SnGe3S4 (Pm) (cell parameters taken from SnGe3Se4) was studied in evGW0@PBEsol, where its calculated smallest direct gap equals 2.122 eV. Measurements on Ge0.75Sn0.25S (Pnma) find a smallest direct gap of 1.43 eV (nanostructure, diffuse reflectance). TaPO5 (P4/nmm) (at 10 GPa) was studied in HSE12s, where its calculated smallest direct gap equals 6.250 eV. double perovskite Sr2AlTaO6 (Fm-3m) was studied in hybrid DFT (HSE06), where its calculated smallest direct gap equals 5.274 eV. Within DFT (PBEsol), BeIn2SnAs2P2 (C2) (external pressure of 3 GPa) is found to have a calculated smallest direct gap of 0.635 eV. Within r2SCANh, Si3GeSn2 (I-4m2) (under biaxial strain of +2% in the (001) plane) is found to have a calculated smallest direct gap of 0.598 eV. Pb2HfOS3 (Immm) was studied in LAK, where its calculated smallest direct gap equals 1.863 eV. Within RS-DDH, rock-salt BaTe (biaxially strained by +1.5% in the (001) plane, cell otherwise fixed) is found to have a calculated smallest direct gap of 3.022 eV. Within DFT (PBEsol), SrMg2PAs (P3m1) (cell parameters taken from CaMg2PAs) is found to have a calculated smallest direct gap of 2.122 eV. RbAg2RhF6 (R-3) (under biaxial strain of +1.6% in the (11-20) plane) was studied in DFT (PBEsol), where its calculated smallest direct gap equals 1.521 eV. InBrI2 (Cm) was studied in rSCAN, where its calculated smallest direct gap equals 2.163 eV. Within DFT-LDA, In2TeS (Pmn21) (+1% uniaxial strain along [001]) is found to have a calculated smallest direct gap of 1.070 eV. Within DFT (PBEsol), AlHCl (I4/mmm) is found to have a calculated smallest direct gap of 2.086 eV.